Computed values

formula  space group  system  measured  theory  remark  mean atomic volume [Å^3/atom]
KOsO3  Pm-3m  -  -  LAK  -  12.1
Ti5Ga3  Cmmm  -  Ti5Ga3 (P63/mcm): volume 16.55 Å³/atom (diffraction)  r²SCAN+SOC  -  15.9
MgCd2ZnTe4  R3m  R3m order with 20% unlike pairs  -  DFT (PBEsol)  -  32.4
chalcopyrite AgAlSe2  I-42d  +0.8% uniaxial strain along [110]  unstrained AgAlSe2 (I-42d): volume 23.83 Å³/atom (diffraction)  DFT (PBEsol)  -  24.1
CsGeSbI6  P-31c  -  -  r2SCAN meta-GGA  -  50.6
orthorhombic Co5Ge3Pd  Amm2  -  -  r2SCAN meta-GGA  doubtful  12.6
MgLi2SiTe4  I-42m  -  -  PET-OMat-S (machine-learned potential)  -  30.8
trigonal BIn3N2P2  P3m1  at 3 GPa  -  DFT (PBEsol)  -  16.3